First-principles data

compound, space group, case, method, remark, result, experiment
PbKCO3F, "P-6m2, #187", -, GW (G₀W₀@PBE), -, computed smallest valence-to-conduction band gap at the same k-point 5.516 eV, -
Cu3Au-type Pt3Ni, -, -, DFT-r2SCAN, not the ground state; without LO-TO splitting, maximum zone-center phonon frequency (no LO-TO splitting) 204 cm-1, -
Sc2PI, "Fmmm, #69", at a pressure of 3 GPa, DFT-r2SCAN, -, atomic volume 21.8 Å³ per atom, -
CuO2, "Cmcm, #63", -, PBE+D3(BJ), -, atomic volume 9.7 Å³ per atom, CuO2 (Fmmm): volume = 18.93 Å³/atom (diffraction)
Sn4Se5S3, Cm, -2% biaxial strain in the (010) plane, LAK, -, effective mass of electrons 0.36 m_e, -
ordered Cd0.625Zn0.375Se, "Cm, #8", -, Stillinger-Weber (force field), -, lowest zone-center optical phonon frequency (negative if imaginary) 50.60 cm-1, -
CoRh, "P3m1, #156", +1.2% (0001) biaxial strain, DFT-PBEsol, -, net magnetic moment μ 0.85 μB/atom, -
Cd3SeTe2, P3m1, -1% uniaxial strain along [0001], PET-MAD-S 1.6 (machine-learned potential), -, "E_strained − E_unstrained 0.543 meV atom⁻¹; uniaxial stress (+ tensile, − compressive) -0.496 GPa", -
TiSiO4, Cmmm, -1% biaxial strain in the (001) plane, DFT (LDA), -, effective mass of electrons 0.83 m_e, -
Cd2AsCl, "P3m1, #156", -, DFT-PBE, -, lattice parameter along the a axis 4.508 Å; c-axis lattice parameter 7.050 Å; density 4.486 g/cm³; average distance from each atom to its closest neighbor 2.649 Å; minimum first-shell distance around Cd 2.571 Å; longest center-to-vertex distance in the Cd coordination polyhedron 2.839 Å, -
2H-SiC, P63mc, started as wurtzite, Vashishta (force field), -, energy relative to the R3m phase 10.03 meV atom⁻¹, -
Al5Mo, "P6322, #182", "+2% strain along [0001], no Poisson relaxation", vdW-DF-C09, -, DOS near E_F (about ±0.4 eV) 0.206 states/eV per atom, -